| Crystal | Space group | Case | Method | Result | measured |
|---|---|---|---|---|---|
| Co6MgP4 | P-6m2 | - | r²SCAN | volume 11.2 Å³ per atom | volume 11.62 Å³/atom (diffraction) |
| SnRh2Hf2 | P4/mbm | treated as non-magnetic | r²SCAN | heat of formation -0.81 eV/atom | - |
| PdGd4As4 | R3m | - | r²SCAN | heat of formation -1.52 eV/atom | - |
| antiperovskite Na3OCl | - | - | HSE06 | calculated band gap 3.54 eV | - |